Simulation summary

Calculations on Cd₂Pb₂SSe₃ [P3m1] with DFT-LDA (remark: without LO-TO splitting) yield a highest-frequency Γ mode without LO–TO splitting of 231 cm^-1.

Calculations on CsI₃K₂ [P-3m1] (on the lattice of RbK2I3) with GGA-PBEsol (remark: without LO-TO splitting) yield a highest-frequency Γ mode without LO–TO splitting of 131 cm^-1.

With GGA-PBEsol, we obtain for ThCr2Si2-type As₂BaRu₂ (remark: without LO-TO splitting) a highest-frequency Γ mode without LO–TO splitting of 283 cm^-1.

With r2SCAN meta-GGA, we obtain for HgO₈W₂Zn₃ [P1] (remark: without LO-TO splitting) a highest-frequency Γ mode without LO–TO splitting of 907 cm^-1.

With GGA-PBEsol, we obtain for YInSc2Al2N6 [Cm] (+3% shear strain between [001] and [010]) (remark: without LO-TO splitting) a highest-frequency Γ mode without LO–TO splitting of 666 cm^-1.

With r2SCAN meta-GGA, we obtain for NiTa₅ [C2/m] (remark: without LO-TO splitting) a highest-frequency Γ mode without LO–TO splitting of 186 cm^-1.

Calculations on Bi₃Cd₂CsMg₂ [P4mm] with PET-OMat-S (machine-learned potential) (remark: without LO-TO splitting) yield a highest-frequency Γ mode without LO–TO splitting of 212 cm^-1.

Calculations on AgAs₂Ga₃S₂ [P-4m2] with BLYP (remark: without LO-TO splitting) yield a highest-frequency Γ mode without LO–TO splitting of 296 cm^-1.

Calculations on PbSSnTe [C2/m] with SevenNet-l3i5 (machine-learned potential) (remark: without LO-TO splitting) yield a highest-frequency Γ mode without LO–TO splitting of 162 cm^-1.

With GGA-PBEsol, we obtain for AlCa₂O₆Ta [Fm-3m] (remark: without LO-TO splitting) a highest-frequency Γ mode without LO–TO splitting of 917 cm^-1.

Calculations on 8H-SZn with MACE-MPA-0 (machine-learned potential) (remark: without LO-TO splitting) yield a highest-frequency Γ mode without LO–TO splitting of 315 cm^-1. In the lab, SZn (F-43m) shows a highest zone-centre phonon of 277 cm⁻¹ (Raman scattering at room temperature).

With GGA-PBEsol, we obtain for Be3N2 [P63/mmc] (-1.2% biaxial strain in the (0001) plane) (remark: without LO-TO splitting) a highest-frequency Γ mode without LO–TO splitting of 1101 cm^-1.

Calculations on CHf₃N [R3m] with MACE-MPA-0 (machine-learned potential) (remark: without LO-TO splitting) yield a highest-frequency Γ mode without LO–TO splitting of 513 cm^-1.

With HSE06 hybrid DFT, we obtain for ScNi5 [F-43m] (remark: without LO-TO splitting) a highest-frequency Γ mode without LO–TO splitting of 398 cm^-1.

With r2SCAN meta-GGA, we obtain for Co₂MnSn [Fm-3m] (+1.5% biaxial strain in the (001) plane) (remark: without LO-TO splitting) a highest-frequency Γ mode without LO–TO splitting of 242 cm^-1.

With SevenNet-0 (machine-learned potential), we obtain for CdMg6S7 [R3m] (remark: without LO-TO splitting) a highest-frequency Γ mode without LO–TO splitting of 348 cm^-1.

With HSE06 hybrid DFT, we obtain for ilmenite-type LiNbO3 [R-3] (+1.5% shear strain between [1-100] and [11-20]) (remark: without LO-TO splitting) a highest-frequency Γ mode without LO–TO splitting of 810 cm^-1. When unstrained LiNbO3 (R-3) is measured, the highest zone-centre phonon is 738 cm⁻¹ (powder, Raman scattering).

Calculations on ZnWO4 [P2/c] (-1% uniaxial strain along [010]) with MACE-MPA-0+D3(BJ) (machine-learned potential) (remark: without LO-TO splitting) yield a highest-frequency Γ mode without LO–TO splitting of 856 cm^-1. Experiment gives unstrained ZnWO4 (wolframite, P2/c) a highest zone-centre phonon of 906.9 cm⁻¹ (highest Raman-active mode (Ag); infrared modes not listed, Raman spectroscopy).

Calculations on SrLaPd2As2 [P-3m1] with GGA-PBEsol (remark: without LO-TO splitting) yield a highest-frequency Γ mode without LO–TO splitting of 219 cm^-1.

With GGA-PBEsol, we obtain for GeIrSiTi [Cmmm] (remark: without LO-TO splitting) a highest-frequency Γ mode without LO–TO splitting of 343 cm^-1.

Calculations on MoNb₃Ru₂ [Cmmm] (+1.5% biaxial strain in the (001) plane, other dimensions held) with PET-MAD-S 1.6 (machine-learned potential) (remark: without LO-TO splitting) yield a highest-frequency Γ mode without LO–TO splitting of 216 cm^-1.

Calculations on F₆GaV [R-3] (+2.25% biaxial strain in the (0001) plane, other dimensions held) with HSE12s (remark: without LO-TO splitting) yield a highest-frequency Γ mode without LO–TO splitting of 693 cm^-1.

Calculations on Mg3AlGaSe6 [R3m] (-1.5% uniaxial strain along [1-100]) with rVV10 (remark: without LO-TO splitting) yield a highest-frequency Γ mode without LO–TO splitting of 346 cm^-1.

Calculations on BiInS₃ [Cmc2₁] with MACE-MPA-0+D3(BJ) (machine-learned potential) (remark: without LO-TO splitting) yield a highest-frequency Γ mode without LO–TO splitting of 308 cm^-1.

Calculations on Fe₂Pt [Fd-3m] with r2SCAN meta-GGA (remark: without LO-TO splitting) yield a highest-frequency Γ mode without LO–TO splitting of 441 cm^-1.

Calculations on β-cristobalite-type GeO₂ [I-42d] (+2% biaxial strain in the (001) plane) with r2SCAN meta-GGA (remark: without LO-TO splitting) yield a highest-frequency Γ mode without LO–TO splitting of 934 cm^-1. As measured, unstrained GeO2 (rutile-type, P42/mnm) has a highest zone-centre phonon of 873 cm⁻¹ (300 K, micro-Raman spectroscopy).

With SevenNet-0+D3(BJ) (machine-learned potential), we obtain for F₆TiZn [Fm-3m] (remark: without LO-TO splitting) a highest-frequency Γ mode without LO–TO splitting of 639 cm^-1.

With GGA-PBEsol, we obtain for PdCu2Al3 [P4/mmm] (remark: without LO-TO splitting) a highest-frequency Γ mode without LO–TO splitting of 335 cm^-1.

With GGA-PBEsol, we obtain for B2 MnPd [Pm-3m] (-2.4% biaxial strain in the (001) plane) (remark: not the ground state; without LO-TO splitting) a highest-frequency Γ mode without LO–TO splitting of 217 cm^-1.

With GGA-PBEsol, we obtain for CuGeSn [F-43m] (remark: without LO-TO splitting) a highest-frequency Γ mode without LO–TO splitting of 152 cm^-1.

With r2SCAN meta-GGA, we obtain for AsGa₃PSb [Cm] (on the lattice of In3PAsSb) (remark: without LO-TO splitting) a highest-frequency Γ mode without LO–TO splitting of 267 cm^-1.

Calculations on CdHgSSe₃Zn₂ [Cm] (+1.5% biaxial strain in the (001) plane, other dimensions held) with Stillinger-Weber (force field) (remark: without LO-TO splitting) yield a highest-frequency Γ mode without LO–TO splitting of 408 cm^-1.